trigonal ordered Hf0.5Zr0.5Se2 (P-3m1), substitutional sulfur impurity at the selenium site (site 4 of 4), substituted fraction x = 1/24 by PET-OMat-S+D3(BJ) (machine-learned potential) -> substitution energy -0.5 eV
Ni2B (I4/mcm), (101) surface, 8.0 Å film by SevenNet-0 (machine-learned potential) -> surface energy 2.0 J m⁻²
half-Heusler NiDySb by r²SCAN -> DOS within ~0.2 eV of E_F 2.442 states/eV per atom, average electron speed at the Fermi level 0.356 10⁵ m/s, electron spin polarization in an energy window around E_F -96.99 %, maximum site-projected spin moment 4.905 μB
rhombohedral Bi2FeSe4 (R-3m), 2D form, 1 monolayer by LDA -> cleavage energy 0.3 J m⁻²
NbAs2 (C2/m), (010) surface, 6.8 Å film by LDA -> calculated E_g 0.0 eV; vs measured: bulk NbAs2 (C2/m): band gap = 0 eV (a metal, no gap)
monoclinic Mo2WTa2 (Cm) by EAM (force field) (remark: without LO-TO splitting) -> maximum zone-center phonon frequency (no LO-TO splitting) 246 1/cm
rhombohedral Hg2AsI (R3m) by revPBE -> DOS within ~0.4 eV of E_F 0.086 states/eV per atom
trigonal AlGaBAs3 (P3m1), substitutional silicon impurity at the gallium site, substituted fraction x = 1/9 by GGA-PBE -> substitution energy 1.0 eV
monoclinic ordered W0.5Mo0.5S1.25Se0.75 (Cm), 2D form, 1 monolayer by LDA (remark: doubtful) -> IP 5.7 eV
orthorhombic NbTiHfN3(010) surface (Imm2), film thickness 4.4 Å by vdW-DF -> work function Φ 2.6 eV
monoclinic ordered Ge1.5SnSi0.5N4 (Pm) by GGA-PBE -> enthalpy of mixing ΔH_mix from the Pm end members Ge3Si3N8 and Ge3Sn3N8 14.70 meV/atom
Nb2W2SSe7 (Pm) by GFN1-xTB (tight binding) -> volume per atom 18 Å³ per atom
rhombohedral ZnCu(11-20) surface (R-3m), film thickness 6.5 Å by GGA-PBEsol -> work function Φ 4.0 eV
Ba3Pd6P3Sb2As (Cm) by LAK (remark: doubtful: it includes the strain energy of another functional's geometry) -> E_f -0.7 eV per atom
BSbO4 (I41/amd), (110) surface, 4.4 Å film by HSE06@PBE -> calculated direct gap E_g,dir 3.243 eV
MoCrRe2O12, 2D form by AM05 (remark: doubtful) -> work function Φ 6.7 eV
L10 FeNi(110) surface (P4/mmm), film thickness 7.0 Å by GGA-PBE -> magnetization M 1.7 μB/atom
rhombohedral ordered Mg0.5Cd0.5SnO3 (R3), substitutional vanadium impurity at the tin site (site 1 of 2), substituted fraction x = 1/8 by GGA-PBEsol -> total magnetization of the cell 0.924 μB, maximum site-projected spin moment 0.841 μB
cubic zinc telluride (ZnTe) (F-43m), neutral tellurium monovacancy, supercell of 32 atoms by HSE06@PBE -> calculated widest gap in the density of states around E_F 2.317 eV, calculated electronic gap between occupied and empty levels 2.317 eV; vs measured: undoped ZnTe (F-43m): band gap = 2.3 eV (bulk)
β-gallium telluride, 2D form, layer count 3 by r²SCAN -> IP 5.0 eV; vs measured: GaTe (C2/m): ionisation energy = 4.95 eV
orthorhombic ordered Sn0.5Si0.25Ge0.25O2 (Immm) by GGA-PBEsol -> ρ 6.235 g/cc, average nearest-neighbor distance 1.863 Å, lattice parameter a 6.011 Å, b-axis lattice constant 6.366 Å, cell parameter along the c axis 6.488 Å, average distance between Ge and its 6 nearest neighbours 1.923 Å
rhombohedral ZrSiC2(11-20) surface (R3m), film thickness 8.2 Å by SevenNet-l3i5 (machine-learned potential) -> surface energy 0.9 J m⁻²
Ni2InSb (Pmn21), (100) surface, 3.8 Å film by PET-OMat-S (machine-learned potential) -> surface energy 0.8 J m⁻²
altaite (lead telluride) by r²SCAN -> volume per atom 35 Å³ per atom; vs measured: volume = 33.73 Å³/atom (diffraction)